{"compound": "HfW3Al2C2", "space_group": "#156", "method": "PET-OMat-S (machine-learned potential)", "bulk elastic modulus [GPa]": 188}
{"compound": "Nowotny–Juza LiZnN", "measured": "formation enthalpy = -137 kJ/mol (powder, high-temperature oxide melt drop solution calorimetry)", "method": "DFT (PBEsol)", "formation energy from the elements [eV atom⁻¹]": -0.4}
{"compound": "strontiofluorite (SrF2)", "system": "-3.6% biaxial strain in the (001) plane", "measured": "unstrained SrF2 (Fm-3m): volume = 15.54 Å³/atom (diffraction)", "method": "PBE+D3(BJ)", "cell volume per atom [A^3/atom]": 16}
{"compound": "L12 ScGa3", "space_group": "Pm-3m", "measured": "a = 4.095 Å (diffraction)", "method": "DFT (PBEsol)", "a [Å]": 4.049, "crystal density [g/cc]": 6.359, "mean NN distance [Å]": 2.863}
{"compound": "GaIn3N4", "space_group": "R-3m", "method": "PET-MAD-S 1.6 (machine-learned potential)", "cell volume per atom [A^3/atom]": 12}
{"compound": "LiAu3", "space_group": "#221", "method": "DFT-LDA", "DOS within ~0.2 eV of E_F [states/eV per atom]": 0.296, "average v_F [10⁵ m/s]": 7.298}
{"compound": "SnP3", "space_group": "#166", "measured": "volume = 20.65 Å³/atom (diffraction)", "method": "PET-MAD-S 1.6 (machine-learned potential)", "cell volume per atom [A^3/atom]": 21}
{"compound": "Zn2STe", "space_group": "R3m", "system": "-1.5% uniaxial strain along [0001]", "method": "DFT (PBEsol)", "m_e* [m₀]": 0.12}
{"compound": "cubic ScN", "measured": "volume = 11.39 Å³/atom (diffraction)", "method": "DFT (PBEsol)", "cell volume per atom [A^3/atom]": 11}
{"compound": "HfSnSe4", "space_group": "I-4", "method": "DFT-LDA", "cell volume per atom [A^3/atom]": 28}
{"compound": "delta-AuSn", "space_group": "P63/mmc", "system": "+3% biaxial strain in the (11-20) plane", "measured": "unstrained AuSn (P63/mmc): volume = 22.35 Å³/atom (diffraction)", "method": "DFT (PBE)", "cell volume per atom [A^3/atom]": 24}
{"compound": "NiCuAl", "space_group": "P3m1", "method": "DFT (PBEsol)", "a [Å]": 2.648, "c [Å]": 5.960, "crystal density [g/cc]": 6.848, "mean NN distance [Å]": 2.458}
{"compound": "Ni3Sn", "space_group": "#194", "measured": "resistivity = 6.5 μΩ cm (single crystal, 300 K, resistivity with current along c)", "method": "DFT (PBEsol)", "phonon contribution to the basal-plane electrical resistivity at room temperature [μΩ cm]": 16.56, "c-axis resistivity due to electron-phonon scattering at room temperature [μΩ cm]": 6.521, "electron-phonon coupling constant λ": 0.148, "electron mean free path at room temperature [nm]": 13.04}
{"compound": "VFe2Al", "space_group": "#225", "method": "DFT (PBEsol)", "polycrystalline longitudinal sound velocity [km s⁻¹]": 7.880, "shear sound speed (polycrystalline) [km s⁻¹]": 4.580, "elastic-constant Debye temperature T_D [K]": 676.0}
{"compound": "rock-salt SnSe", "measured": "SnSe (Pnma): shear modulus = 9.7 GPa (ultrasonic pulse echo); SnSe (α, Pnma): Young's modulus = 39 GPa", "method": "DFT (PBEsol)", "Voigt–Reuss–Hill shear modulus [GPa]": 30.88, "aggregate Young's modulus Y (VRH) [GPa]": 78.71, "C11 [GPa]": 146.4, "C12 [GPa]": 14.02, "C44 [GPa]": 17.49, "maximum zone-centre phonon frequency ω_max of the modelled cell [1/cm]": 90.21}
{"compound": "zinc-blende AlAs", "space_group": "F-43m", "system": "+1.5% uniaxial strain along [001]", "measured": "unstrained AlAs (F-43m): volume = 22.67 Å³/atom (diffraction)", "method": "DFT-LDA", "cell volume per atom [A^3/atom]": 22}